formula	space group	system	functional	remark	result	expt.
TiTaMo2	F-43m, No. 216	-	hybrid DFT (HSE06)	-	formation enthalpy 0.0 eV/atom	-
Ga3Al4Sb7	R3m	-	DFT (LDA)	-	computed minimum direct band gap 0.344 eV	-
SiSe2	Ibam	at 4 GPa	HSE06+D3	-	V/N 24 Å3/atom	SiSe2 (Ibam) at ambient pressure: volume 28.25 Å³/atom (diffraction)
B4AsP3	P6_3mc, No. 186	-	DFT (r2SCAN)	-	isotropic average of the lattice thermal conductivity tensor at 300 K 252.8 W/mK; basal-plane (⊥ c) lattice thermal conductivity at T = 300 K 264.0 W/mK; lattice thermal conductivity parallel to c (300 K) 230.5 W/mK; directionally averaged lattice thermal conductivity at 300 K without isotope scattering 264.8 W/mK	-
RbLiCdSe2	I-4m2, No. 119	-	DFT (r2SCAN)	-	Γ-point frequency of the computational cell's topmost phonon branch 337.0 1/cm	-
Ca4Mg2SSe5	C2/m, No. 12	-	DFT (LDA)	-	computed band gap 2.3 eV	-
SrCu3Si2	P6/mmm, No. 191	-	optB88-vdW	-	DOS within ~0.2 eV of EF 0.412 states/eV per atom	-
NaScS2	P-3m1, No. 164	-	DFT (LDA)	without LO-TO splitting	highest optical phonon frequency at Γ 367 1/cm	-
Ga3Al3P5As	P3m1, No. 156	-	PET-MAD-S 1.6 (machine-learned potential)	without LO-TO splitting	highest optical phonon frequency at Γ 470 1/cm	-
Pb2BiInS5	Cmc2_1, No. 36	-	DFT (r2SCAN)	-	formation enthalpy -0.6 eV/atom	-
wolframite-type scandium orthotantalate	-	-	DFT (r2SCAN)	-	average distance from the Ta site to its 6 nearest neighbors 2.003 Å	-
Cs2AgAuTe2	P-6m2, No. 187	under uniaxial strain of +0.5% in the [0001] direction	DFT (r2SCAN)	-	frequency of the lowest Γ-point optical mode (negative values denote imaginary frequencies) 30.39 1/cm	-